With PW91, we obtain for M'-YTaO4 (P2/c, No. 13) a volume of 12.5 Å³ per atom. In experiments on it, the volume is 12.21 Å³/atom (diffraction).